Calculated properties

When rhombohedral ScSbSe3 [R3m] is calculated with PET-OMAD-S+D3(BJ) (machine-learned potential), the cell volume per atom is 23.3 Å^3/atom. When rhombohedral Ge7Sn5 [R3] is calculated with DFT (PBEsol), the cell volume per atom is 27.5 Å^3/atom. We ran PBE+D3(BJ) on trigonal Sn4GeS5Se5 [P3m1] (uniaxial strain ε = -2% along [11-20]) and found that its cell volume per atom is 23.2 Å^3/atom. When 1T-TaS2 (at p = 8 GPa) is calculated with PBE+D3(BJ), the cell volume per atom is 16.5 Å^3/atom. Experiment gives TaS2 (Fmm2) at ambient pressure a volume of 35.06 Å³/atom (diffraction). When corundum-type Ti2O3 [R-3c] is calculated with PET-OMat-S (machine-learned potential), the cell volume per atom is 10.6 Å^3/atom. In experiments on Ti2O3 (R-3c), the volume is 10.53 Å³/atom (diffraction). We ran PET-MAD-S 1.6 (machine-learned potential) on rhombohedral YHf2 [R-3m] and found that its cell volume per atom is 25.1 Å^3/atom. When orthorhombic BiSbO2Te2 [Cmmm] (at p = 3 GPa) is calculated with r2SCAN meta-GGA, the cell volume per atom is 22.9 Å^3/atom. We ran optB88-vdW on NbW [Cmmm] (at 12 GPa) and found that its cell volume per atom is 16.1 Å^3/atom. We ran SevenNet-l3i5 (machine-learned potential) on tetragonal NbRuBa2O6 [P4/mmm] and found that its cell volume per atom is 13.9 Å^3/atom. We ran PBE+U on Gd6Al23B [I4/mmm] and found that its cell volume per atom is 19.0 Å^3/atom. When orthorhombic In2O3 [Pbcn] is calculated with DFT (PBEsol), the cell volume per atom is 12.4 Å^3/atom. As measured, In2O3 (R-3c) has a volume of 12.61 Å³/atom (diffraction). When orthorhombic Ti2PbCaO5S [Amm2] (at p = 10 GPa) is calculated with DFT (PBE), the cell volume per atom is 13.7 Å^3/atom. We ran DFT (PBEsol) on MgMnBi [F-43m] and found that its cell volume per atom is 22.7 Å^3/atom. When tetragonal SnTiSr2O6 [P4/mmm] is calculated with revPBE, the cell volume per atom is 13.4 Å^3/atom. When hexagonal TiZrO4 [P63mc] is calculated with PET-OMat-S (machine-learned potential), the cell volume per atom is 27.9 Å^3/atom. We ran PET-OMat-S (machine-learned potential) on orthorhombic Sr2Li2CTe [Pmn21] (uniaxial strain ε = -0.8% along [100]) and found that its cell volume per atom is 23.1 Å^3/atom.